DFT results

PtHg3Se3Te in P4/mmm / RPBE / enthalpy of formation: -0.03 eV atom⁻¹
ScAgSn in P-62m / PET-OMAD-S (machine-learned potential) / volume per atom: 20.6 A^3/atom; vs experiment: volume = 20.94 Å³/atom (293 K, diffraction)
AuAg2Sb in P-6m2 / PBE / enthalpy of formation: 0.13 eV atom⁻¹
WPtS4 in P2/m / PBE+D3(BJ) / volume per atom: 18.3 A^3/atom
rutile VO2 in P42/mnm, +2% uniaxial strain along [001] / r2SCAN+rVV10 / magnetization M: 0.33 μ_B/atom
Hf3ZrO8 in Cmmm, at a pressure of 2.5 GPa / r²SCAN / d_max from Zr to its first coordination shell: 2.194 Å / volumetric change: -0.892 %
TaSSe in R3m / PBE+D3(BJ) / volume per atom: 20.3 A^3/atom
CoIr3 in Pmmm, at the lattice parameters of CoCu3 / PBEsol / average nearest-neighbor distance: 2.437 Å / mean Ir-site bond distance (CN = 12): 2.511 Å
Ta3Nb5N8 in Pm, at a pressure of 4 GPa / PBEsol / d_max from N to its first coordination shell: 2.206 Å / volumetric change: -1.114 %
Hg2SSe in P3m1 / PBE+D3(BJ) / volume per atom: 28.0 A^3/atom
Ge9Si7 in Pm, biaxially strained by +2.4% in the (100) plane / GFN1-xTB (tight binding) / strain energy: 11.72 meV atom⁻¹ / average of the two in-plane principal stresses (tension taken as positive): 3.248 GPa
orthorhombic barium titanium oxide, +3% [010] uniaxial strain / HSEsol / theoretical E_g^dir: 4.638 eV; vs experiment: unstrained BaTiO3 (tetragonal, P4mm): smallest direct gap = 3.05 eV (single crystal, 298 K, from k^2 extrapolation, optical absorption edge)